* HfVMoC2 (R3m, rhombohedral): DFT-PBEsol E_f -0.51 eV per atom
* Al2GaN3 (I4/mmm, tetragonal): DFT (LDA) calculated band gap E_g 2.62 eV [experiment: Al2GaN3 (alloy, P63mc): band gap 4.87 eV (film, optical transmittance and reflectance)]
* rock-salt SrO (Fm-3m), at 12 GPa: DFT-PBEsol calculated band gap E_g 3.04 eV [experiment: SrO (NaCl type, Fm-3m) at ambient pressure: band gap 6.0 eV (approximate)]
* ZrSi2 (Fddd): DFT-PBEsol electrical resistivity at 300 K 13.5 μΩ cm [experiment: ZrSi2 (phase not stated): resistivity 35 μΩ cm (single crystal, high-purity bulk)]
* B4 zinc(II) oxide, [0001] axis strained uniaxially by +0.75%: Tersoff (force field) strain energy 0.307 meV/atom, σ (uniaxial, tension positive) 1.140 GPa
* SrGaGeH (P3m1, trigonal): DFT-PBEsol a-axis length 4.199 Å, c-axis lattice parameter 4.861 Å, mass per unit volume 5.168 g/cm³, ⟨d_NN⟩ 2.111 Å
* LiBaF3 (Pm-3m), +2% uniaxial strain along [001]: PET-OMat-S (machine-learned potential) directionally averaged lattice thermal conductivity κ_L at 300 K 1.887 W/(m·K), 300 K lattice thermal conductivity (LTC) transverse to the c axis 2.008 W/(m·K), phonon thermal conductivity along the c-axis at 300 K 1.644 W/(m·K), mean phonon thermal conductivity κ_ph at 300 K, excluding phonon-isotope scattering 1.894 W/(m·K)
* InAl2BN4 (P-42m), +2% uniaxial strain along [001]: DFT-PBEsol longitudinal sound velocity v_l (polycrystalline) 8.680 km/s, transverse wave speed c_T in a polycrystalline solid 4.935 km/s, Debye temperature (elastic) 751.1 K
* YScInN3 (P3m1, trigonal): DFT-HSE06 calculated smallest valence-to-conduction band gap at the same k-point 3.187 eV
* Cu3AgI4 (P-43m, cubic): GFN1-xTB (tight binding) Debye temperature (elastic) 175.8 K
* NiAs-type nickel bismuthide (P63/mmc, hexagonal): DFT-PBEsol (remark: without LO-TO splitting) highest phonon wavenumber at q = 0 (without LO–TO splitting) 219 1/cm
* molybdenum phosphide (MoP) (I41md, tetragonal), in the TaP lattice: DFT-PBEsol ⟨d_NN⟩ 2.515 Å, average distance from the Mo site to its 6 nearest neighbors 2.517 Å
* Zr2HfC3 (P-3m1, trigonal): DFT-PBEsol calculated band gap E_g 0.00 eV
* WRuCuAl5 (P4/mmm, tetragonal): DFT-r2SCAN incompressibility 167 GPa
* CdPbS2 (P-4m2): DFT-PBEsol cell volume per atom 29.5 Å3/atom
* ordered Sc0.5Ga0.5N (P3m1, trigonal), at p = 5 GPa: PET-OMat-S (machine-learned potential) cell volume per atom 12.8 Å3/atom
* cubic diamond (carbon): DFT-PBE cell volume per atom 5.7 Å3/atom [experiment: volume 5.67 Å³/atom (diffraction)]
* zinc-blende ZnS (F-43m, cubic): DFT-PBEsol polycrystalline Poisson's ratio ν (Hill average) 0.311, longitudinal sound velocity v_l (polycrystalline) 5.462 km/s, transverse wave speed c_T in a polycrystalline solid 2.860 km/s, Debye temperature (elastic) 355.9 K [experiment: Poisson's ratio 0.31 (sphalerite), longitudinal speed of sound 5.38 km/s (sphalerite, isotropic polycrystal average), transverse speed of sound 2.56 km/s (sphalerite), Debye temperature 315 K (zincblende)]
* TaTiMo2 (P2/m, monoclinic): DFT-PBEsol softest optical mode frequency at q = 0 (negative if unstable) 139.3 1/cm, electron-phonon coupling constant λ 0.807, electron mean free path (EMFP) at 300 K 3.782 nm
* spinel magnesium orthogermanate, (001) plane strained biaxially by +0.75%: DFT-PBEsol softest optical mode frequency at q = 0 (negative if unstable) 197.2 1/cm, directionally averaged lattice thermal conductivity κ_L at 300 K 29.31 W/(m·K), 300 K lattice thermal conductivity (LTC) transverse to the c axis 28.97 W/(m·K), phonon thermal conductivity along the c-axis at 300 K 29.97 W/(m·K), mean phonon thermal conductivity κ_ph at 300 K, excluding phonon-isotope scattering 30.45 W/(m·K)
* Li2ClF (P4/mmm, tetragonal): rSCAN conduction-band effective mass 0.54 m_0
* InB3N4 (P-43m, cubic): DFT-PBEsol softest optical mode frequency at q = 0 (negative if unstable) 271.3 1/cm, directionally averaged lattice thermal conductivity κ_L at 300 K 15.67 W/(m·K), mean phonon thermal conductivity κ_ph at 300 K, excluding phonon-isotope scattering 15.81 W/(m·K)
* Ti2NbCN2 (I4mm, tetragonal): DFT-PBE DOS within ~0.2 eV of E_F 0.317 states/eV per atom
* Cu3InGa2O6 (C2/m, monoclinic): WC ΔE_mix vs. R-3m CuGaO2 and R-3m CuInO2 15.49 meV/atom
* TlSbO3 (R-3, rhombohedral): DFT-PBEsol Hill shear modulus 19.85 GPa, Young's modulus E in the Hill approximation 49.50 GPa, C11 139.0 GPa, C12 62.38 GPa, C13 11.19 GPa
* antifluorite potassium selenide, at p = 1 GPa: DFT-PBEsol calculated smallest valence-to-conduction band gap at the same k-point 2.434 eV
* ordered In0.5Ga0.5N (P-4m2, tetragonal), +2% (110) biaxial strain, out-of-plane dimension fixed: DFT-PBE strain energy 9.758 meV/atom, direction-averaged in-plane stress σ_ip (positive for tension) 5.696 GPa
* face-centered cubic rhodium metal, at p = 15 GPa: DFT-PBEsol DOS within ~0.2 eV of E_F 1.175 states/eV per atom, average Fermi velocity 6.576 10⁵ m/s, Hill shear modulus 204.4 GPa, Young's modulus E in the Hill approximation 518.3 GPa, C11 571.4 GPa, C12 272.1 GPa [experiment: Rh (Fm-3m) at ambient pressure: shear modulus 149 GPa, Young's modulus 372 GPa (298 K), C12 193.5 GPa (single crystal, 300 K); Rh (fcc, Fm-3m) at ambient pressure: C11 413 GPa (300 K)]
* Hf2TaC2N (P-3m1, trigonal): DFT-PBEsol E_f -1.29 eV per atom
* AlInSb2 (P-4m2): WC calculated band gap E_g 0.45 eV
* TiCuAl2 (P-6m2, hexagonal): DFT-r2SCAN Debye temperature (elastic) 550.3 K
* antiperovskite Sc3InN (Pm-3m): DFT-PBEsol (remark: without LO-TO splitting) highest phonon wavenumber at q = 0 (without LO–TO splitting) 489 1/cm